Experimentally, unstrained Sn (I4/mmm) has a volume of 29.51 Å³/atom (diffraction).
Task: estimate the PBEsol result for body-centered tetragonal Sn (I4/mmm) (ε_[100] = -3.6%, uniaxial).
Answer: V/N 26.1 Å³/atom

Task: estimate the PBE result for Cd₂CuGeO₄ (Cm).
Answer: V/N 14.7 Å³/atom

Task: estimate the MS2 result for HfWSi₄ (F222).
Answer: V/N 14.5 Å³/atom

Experiment gives ZrSiO4 (I41/amd) a volume of 10.94 Å³/atom (diffraction).
Task: estimate the MACE-MPA-0 (machine-learned potential) result for ZrSiO₄ (P2₁).
Answer: V/N 10.1 Å³/atom